| formula | space group | theory | remark | highest optical phonon frequency at Γ [1/cm] | experiment |
|---|---|---|---|---|---|
| MnP-type PdSi | Pnma | DFT-r2SCAN | without LO-TO splitting | 378 | - |
| Li$_{16}$Nb$_2$ON$_8$ | R$\bar{3}$ | DFT-r2SCAN | without LO-TO splitting | 813 | - |
| Ag2Ni3F8 | C2/m | r2SCAN+U | without LO-TO splitting | 454 | - |
| La$_2$AgAlS$_5$ | Cmc2$_1$ | DFT-r2SCAN | without LO-TO splitting | 472 | - |
| LaSb$_3$O$_9$ | Cmcm | DFT-r2SCAN | without LO-TO splitting | 864 | highest zone-centre phonon = 860 cm⁻¹ (powder, FTIR absorption) |
| PbSnTe$_2$ | P4/mmm | r2SCAN+rVV10 | has imaginary modes; without LO-TO splitting | 83 | Pb0.5Sn0.5Te (alloy, cubic rocksalt, Fm-3m): highest zone-centre phonon = 29.04 cm⁻¹ (5 K, inelastic neutron scattering) |
| ordered Ba$_{0.5}$Ca$_{0.5}$CoF$_4$ | P$\bar{1}$ | r2SCAN+U | without LO-TO splitting | 468 | - |
| Ag$_2$CuInS$_4$ | I$\bar{4}$ | DFT-r2SCAN | without LO-TO splitting | 310 | - |
| NbRhSb | F$\bar{4}$3m | DFT-r2SCAN | has imaginary modes; without LO-TO splitting | 206 | - |
| PrCuO2 | R-3m | DFT-r2SCAN | without LO-TO splitting | 664 | - |
| CaV2O4 | P21/m | r2SCAN+U | without LO-TO splitting | 664 | - |
| Y$_2$CuO$_4$ | I4/mmm | DFT-r2SCAN | without LO-TO splitting | 596 | - |